Computed values

Q: What does LAK give for VN (vanadium mononitride) (Fm$\bar{3}$m)?
A: The mean atomic volume is 8.9 Å³ per atom.
Experiment gives VN (Fm-3m) a volume of 8.79 Å³/atom (diffraction).

Task: estimate the PET-OMAD-S+D3(BJ) (machine-learned potential) result for Ca3Zn6As3BiP2 (P31m) (+0.8% uniaxial strain along [11-20]).
Answer: mean atomic volume 19.8 Å³ per atom

Task: estimate the r²SCAN result for Ni$_2$Ti$_2$GeSi (P2$_1$/m) (-0.5% (010) biaxial strain).
Answer: mean atomic volume 13.3 Å³ per atom

Task: estimate the GGA-PBE result for the titanium mercury nitride Ti$_2$HgN$_2$ (P4mm).
Answer: mean atomic volume 17.2 Å³ per atom